Simulation summary

Task: estimate the HSEsol result for Ca2ZnN2 (I4/mmm) (at 8 GPa).
Answer: calculated smallest direct gap 2.038 eV
Measurements on Ca2ZnN2 (crystalline Ca2ZnN2, I4/mmm) at ambient pressure find a smallest direct gap of 1.9 eV (powder).

Task: estimate the PBEsol result for MgAgBi (F-43m).
Answer: volume 24.3 Å³/atom

Q: What does r2SCAN+D3(BJ)-ATM+SOC give for hexagonal YMgGe (P63/mmc, No. 194) (with the lattice vectors of YAuGe)?
A: The density of states within about 0.2 eV of the Fermi level is 0.479 states/eV per atom.

Task: estimate the SevenNet-l3i5 (machine-learned potential) result for trigonal magnesium germanium nitride (P3m1, No. 156) ((0001) plane strained biaxially by +1.5%, remaining dimensions unchanged).
Answer: energy relative to the unstrained cell 5.808 meV/atom and mean in-plane stress, positive in tension 4.863 GPa

Task: estimate the r2SCAN result for hexagonal MgCu2 (P6/mmm, No. 191) (with the lattice vectors of LaCu2).
Answer: resistivity times mean free path, ρλ (mean over directions) 10.03 10⁻¹⁶ Ω m², resistivity times mean free path, ρλ (in the basal plane) 8.812 10⁻¹⁶ Ω m², resistivity times mean free path, ρλ (along c) 13.84 10⁻¹⁶ Ω m², Poisson's ratio (Hill average) 0.242, longitudinal speed of sound in a polycrystal 2.214 km/s and transverse speed of sound in a polycrystal 1.292 km/s

Task: estimate the PBEsol result for trigonal PdAgSn2 (P-3m1, No. 164).
Answer: density 8.931 g/cm³, mean distance to the nearest neighbour 2.739 Å, lattice constant a 4.166 Å, lattice constant c 5.589 Å and mean distance from the Ag site to its 8 nearest neighbours 2.834 Å

Task: estimate the PBEsol result for AlB2-type VB2 (P6/mmm) (+4.5% shear strain between [0001] and [11-20]).
Answer: mean distance to the nearest neighbour 1.892 Å, shortest distance from V to its first shell of neighbours 2.235 Å and longest distance from V to its first shell of neighbours 2.323 Å

Q: What does PET-OMAD-S (machine-learned potential) give for cubic ordered Sc0.25In0.75N (Pm-3m, No. 221)?
A: The transverse speed of sound in a polycrystal is 3.784 km/s and the elastic Debye temperature is 542.5 K.